DFT results

Q: What does DFT (PBEsol) give for silicon(IV) oxide (Ima2, no. 46) (+1% isotropic strain within the (001) plane) (remark: doubtful)?
A: The hole conductivity effective mass (directional harmonic mean) is 3.594 m0.

Q: What does HSE03 give for ZrSiC2 (P63mc, no. 186)?
A: The calculated minimum direct band gap is 1.138 eV.

Q: What does DFT (PBEsol) give for an ultrathin sheet of GeSSe (remark: doubtful)?
A: The E_vac − E_VBM is 5.92 eV.

Task: estimate the PBE+D3(BJ) result for ordered Cs0.25K0.75Cl (R-3m, no. 166) (-1.6% uniaxial deformation along [11-20]).
Answer: hole conductivity effective mass (directional harmonic mean) 1.863 m0

Q: What does r2SCAN meta-GGA give for an ultrathin sheet of TiZrS2Se2 (uniaxial ε = +1% along the shortest lattice translation)?
A: The E_vac − E_CBM is 5.47 eV.

Q: What does DFT (PBE) give for Ta2NaCsO6 (P4/mmm, no. 123)?
A: The volume is 13.4 Å3/atom.

Task: estimate the DFT (PBEsol) result for scandium monobismuthide (Fm-3m, no. 225).
Answer: volume 26.2 Å3/atom

Q: What does DFT (PBEsol) give for W2As3 (C2/m, no. 12)?
A: The average DOS within approximately ±0.2 eV of the Fermi level is 0.372 states/eV per atom.

Q: What does DFT (PBEsol) give for RuCrCN (P63mc) (at 2.5 GPa)?
A: The volume is 8.9 Å3/atom.

Q: What does DFT (PBEsol) give for MgZn4S4Se (R3m)?
A: The CBM effective mass is 0.16 m0.

Task: estimate the DFT (PBEsol) result for InGaCu2O4 (P-3m1, no. 164).
Answer: C33 413.9 GPa and C44 22.59 GPa

Task: estimate the rev-vdW-DF2 result for hexagonal boron nitride (-3% uniaxial deformation along [1-100]).
Answer: volume 8.8 Å3/atom
In the lab, unstrained BN (P63/mmc) shows a volume of 9.04 Å³/atom (diffraction).

Task: estimate the rVV10 result for AlBP2 (C2/m) (remark: doubtful).
Answer: average DOS within approximately ±0.2 eV of the Fermi level 0.029 states/eV per atom

Task: estimate the HSE06 hybrid DFT result for ordered Zr0.5Ti0.5O2 (Pmma, no. 51).
Answer: calculated minimum direct band gap 3.730 eV
Experiment gives Zr0.5Ti0.5O2 (alloy, Pbcn) a band gap of 3.65 eV (diffuse reflectance at room temperature).

Task: estimate the Stillinger-Weber (force field) result for Zn2STe (P-4m2).
Answer: volume 24.2 Å3/atom

Q: What does r2SCAN meta-GGA give for Ba2SbNbTe6 (P-3m1, no. 164)?
A: The volume is 37.0 Å3/atom.